First-principles data

Calculations on triclinic PdICl (P-1) with HSE06 yield a calculated minimum direct band gap of 1.96 eV. With r2SCAN+U, we obtain for MoO3 (Pm-3m) a density ρ of 4.39 g/cm^3 and a formation energy with respect to competing phases of 112 meV atom⁻¹. In experiments on MoO3 (orthorhombic, Pnma), the density is 4.692 g/cm³. Calculations on cubic BaHgTe (F-43m) with PBE yield a formation energy per atom of -1.02 eV/atom. Calculations on orthorhombic Sr2CrRuO6 (Cmc2_1) (transition: Curie) with PBE+U linear response, Monte Carlo yield a Curie point from linear-response theory of 537 K. With r²SCAN, we obtain for orthorhombic CaFeOSe (Cmc2_1) a density ρ of 4.22 g/cm^3, a formation energy with respect to competing phases of 45 meV atom⁻¹ and a cohesive energy E_c of 4.86 eV/atom. Calculations on Li2MgBr4 (Cmmm) with PBE yield an atomic volume of 24.4 Å³ per atom. With r²SCAN, we obtain for orthorhombic Fe2CoSn3 (Cmmm) a formation energy per atom of 0.09 eV/atom. Calculations on rhombohedral LiRhF6 (R-3) with PBE yield a maximum on-site magnetic moment of 0.93 μ_B, a saturation magnetisation μ_0M_s of 0.21 T, an abs(P(E_F)) of 100 % and an energy gain of the FM state over the most stable alternative spin configuration of 17 meV per magnetic atom. Calculations on cubic Ba2NiIrO6 (Fm-3m) with r2SCAN+U yield a density ρ of 7.89 g/cm^3 and a formation energy with respect to competing phases of -27 meV atom⁻¹. With r2SCAN+U, we obtain for Fe2O3 (Imma) a formation energy per atom of -1.67 eV/atom. In experiments on Fe2O3 (α, R-3c), the formation enthalpy is -196.5 kcal/mol (298 K). Calculations on monoclinic Ba2Mg3Si2N6 (C2/m) (spin-restricted) with r²SCAN yield a density ρ of 4.31 g/cm^3 and a cohesive energy E_c of 4.74 eV/atom. Calculations on KPbNbTcO6 (P4mm) with r²SCAN yield a magnetization M of 0.00 μB/atom. With HSEsol, we obtain for orthorhombic Cu2MgS2 (Ibam) a formation energy per atom of -0.71 eV/atom. With r²SCAN, we obtain for LiPt2Al (Fm-3m) a formation energy per atom of -0.99 eV/atom. Calculations on rhombohedral LiCrS2 (R-3m) with r²SCAN yield a maximum on-site magnetic moment of 2.80 μ_B, a saturation magnetisation μ_0M_s of 0.00 T and an energy gain of the FM state over the most stable alternative spin configuration of -1 meV per magnetic atom. As measured, LiCrS2 (P-3m1) has an ordered moment of 2.26 μB (powder, for Cr, neutron diffraction). Calculations on cubic CaMg3Mn4O12 (Im-3) with r2SCAN+U yield a density ρ of 4.58 g/cm^3 and a formation energy with respect to competing phases of 83 meV atom⁻¹. Calculations on ScMn2Al3 (Pmmm) with r²SCAN yield a density ρ of 4.16 g/cm^3, a cohesive energy E_c of 3.88 eV/atom and a Fermi-level density of states of 0.43 per eV per atom. Calculations on Ta3GaC2 (P63/mmc) with r²SCAN yield a calculated bandgap energy of 0.00 eV. With PBE, we obtain for orthorhombic NiFe2F8 (Immm) a formation energy per atom of -1.98 eV/atom. With r2SCAN+U, we obtain for monoclinic Mn2O3(OH) (P2_1) a density ρ of 4.74 g/cm^3, a formation energy with respect to competing phases of 43 meV atom⁻¹ and a Fermi-level density of states of 0.14 per eV per atom. Calculations on orthorhombic SrCaGe (Pnma) with r2SCANh yield a r2SCANh band gap of 1.09 eV. Calculations on hexagonal YbCuBi (P6_3mc) with r²SCAN yield an atomic volume of 23.1 Å³ per atom. With HSE06, we obtain for rhombohedral Y3O3(BO3) (R3c) a calculated bandgap energy of 4.68 eV. With r2SCAN+U, we obtain for K2FeTcO6 (Fm-3m) a maximum on-site magnetic moment of 4.00 μ_B, a saturation magnetisation μ_0M_s of 0.00 T and an energy gain of the FM state over the most stable alternative spin configuration of -48 meV per magnetic atom.